First-principles data

At the GGA-PBEsol level, trigonal ordered LiTaSe0.5S1.5 (#156) (+1.5% axial strain along [1-100] at fixed cross-section) shows an E_strain of 2.208 meV per atom and a uniaxial stress (tension positive) of 2.938 GPa.
At the vdW-DF3-opt2 level, orthorhombic Cs2PtCl2Br2 (#25) (-3% (001) biaxial strain) shows an E_strain of 6.328 meV per atom and an average in-plane stress (tensile positive) of -0.878 GPa.
At the rVV10 level, Ti2WC2 (R3m) shows an electronic density of states near the Fermi level (within about 0.2 eV) of 0.267 states/eV per atom.
At the r2SCAN meta-GGA level, tetragonal HfNi5Al4 (#123) shows a V/N of 12.5 A^3/atom.
According to SevenNet-l3i5 (machine-learned potential), cubic Ba2NiTeO6 (#225) (remark: not the ground state) has a V/N of 14.0 A^3/atom. Measurements on Ba2NiTeO6 (R-3m) find a volume of 13.87 Å³/atom (diffraction).
At the HSE06 hybrid DFT level, tetragonal Sn3Si11 (#119) shows a calculated band gap of 0.47 eV.
At the GGA-PBEsol level, trigonal Na2SrS2 (#164) shows a calculated band gap of 2.86 eV.
According to DD-r2SCANH+SOC, In2Al3As3P2 (Imm2) has a calculated band gap of 2.05 eV.
At the r2SCAN meta-GGA level, rhombohedral In3GaAsBi3 (#160) shows a calculated band gap of 0.00 eV.
At the PET-OMat-S (machine-learned potential) level, inverse perovskite Ti3InN (-1% (001) biaxial strain) shows an E_strain of 1.476 meV per atom and an average in-plane stress (tensile positive) of -1.570 GPa.
At the PET-OMAD-S (machine-learned potential) level, CaMg3Si2 (Pn-3m) shows an aggregate shear-wave velocity V_S of 3.992 km/s and an elastic Debye temperature θ_D of 459.6 K.
According to r2SCAN meta-GGA, trigonal Mg3Cd3SeTe5 (#156) has a V/N of 33.3 A^3/atom.
According to SevenNet-0 (machine-learned potential), orthorhombic HfMoGe (#62) (+1% (010) biaxial strain) has a V/N of 17.4 A^3/atom.
According to RPA@r2SCAN, half-Heusler HfIrAs has an E_f of -0.93 eV atom⁻¹.
At the r2SCAN meta-GGA level, NaNbO3 (P4mm) shows a strong optical absorption onset E_onset at 10 μm⁻¹ of 3.885 eV, a R(589 nm) of 15.94 %, a n(589 nm) of 2.329, a k (589 nm) of 0.000, a n(193 nm) of 1.084 and a k (193 nm) of 1.371.
According to PET-OMat-S (machine-learned potential), tetragonal Zn3S2Se (#115) has a V/N of 21.3 A^3/atom.